compound  space group  case  method  remark  result  observed
hexagonal Y2O3  P-3m1  -  DFT-PBEsol  -  static k value 19  Y2O3 (Ia-3): static permittivity = 15 (approximate value)
Al2SrO4  C2  -1.5% equibiaxial strain in (010)  DFT-PBEsol  -  cell volume per atom 13 Å^3/atom  unstrained Al2SrO4 (P21): volume = 13.71 Å³/atom (diffraction)
RuPtGaAl  F-43m  -  N12  -  density of states N(E) averaged over approximately E_F ± 0.2 eV 0.379 states/eV per atom; mean Fermi speed 4.268 10⁵ m/s; G_VRH 62.35 GPa; Hill-averaged Young's modulus 170.2 GPa; elastic stiffness constant C11 260.7 GPa; elastic stiffness constant C12 183.7 GPa  -
RuW2Ti  Immm  -  SOGGA  -  E_form -0.2 eV/atom  -
AlCuPdRh  F-43m  -  r2SCAN+D3(BJ)  -  E_form -0.6 eV/atom  -
Ti4CP2N  P-3m1  -  DFT-r2SCAN  -  resistivity ρ at 300 K 28 μΩ·cm  -
Zn3Rh2Ni  P4/mmm  fixed NiAu2Zn3 cell  DFT-r2SCAN  doubtful  orientationally averaged unscreened plasma frequency 4.989 eV; unscreened plasma energy in the basal plane 5.277 eV  -
Zn2CaBaGe2  Imm2  -  SOGGA  -  E_form -0.5 eV/atom  -